Calculated properties

| compound | space group | case | lab value | theory | remark | average volume per atom [A^3/atom] |
|---|---|---|---|---|---|---|
| Zr$_{3}$PbC | Cmcm, No. 63 | +0.8% equibiaxial strain in (010) | - | r²SCAN | - | 19.6 |
| NbV$_{5}$C$_{4}$ | P4/m, No. 83 | - | - | GGA-PBEsol | - | 9.6 |
| Pt$_{10}$PbGe | Pmmm, No. 47 | - | - | HISS | - | 15.6 |
| YInPt$_{2}$O$_{7}$ | Imma, No. 74 | - | - | SevenNet-l3i5 (machine-learned potential) | - | 12.1 |
| Fe$_{13}$Ga$_{3}$ | Amm2, No. 38 | pressure: 5 GPa | - | GGA-PBEsol | - | 11.1 |
| In$_{4}$Al$_{2}$N$_{5}$As | P3m1, No. 156 | - | - | r2SCAN+rVV10 | - | 15.5 |
| Bi$_{2}$Sb$_{2}$S$_{3}$ | R-3m, No. 166 | - | - | PET-OMAD-S+D3(BJ) (machine-learned potential) | - | 25.1 |
| BaBi2 | Fd-3m | - | - | MACE-MPA-0 (machine-learned potential) | - | 37.4 |
| AuH | P6$_{3}$mc, No. 186 | - | - | optB88-vdW | - | 12.9 |
| La$_{3}$Cu$_{2}$Sn$_{4}$ | C2/m, No. 12 | -2% equibiaxial strain in (100) | - | HISS | - | 25.9 |
| O | Cmcm, No. 63 | - | - | PET-OMAD-S+D3(BJ) (machine-learned potential) | doubtful: it relaxed to a cell whose proportions differ from the given one's by over 8% | 13.2 |
| SiSn | P6$_{3}$/mmc, No. 194 | - | - | r²SCAN | - | 22.5 |
| Sr$_{2}$BiSbO$_{4}$BrCl | Pm, No. 6 | pressure: 2 GPa | - | WC | - | 20.9 |
| Ca$_{3}$Re$_{2}$O$_{7}$ | I4/mmm, No. 139 | - | - | PET-MAD-S 1.6 (machine-learned potential) | - | 12.5 |
| Ga2Al3N5 | I4/mmm | - | - | r²SCAN | - | 8.7 |
| galena (PbS) | Fm-3m | -0.5% biaxial strain in the (110) plane | unstrained PbS (Fm-3m): volume 26.15 Å³/atom (diffraction) | r²SCAN | - | 26.5 |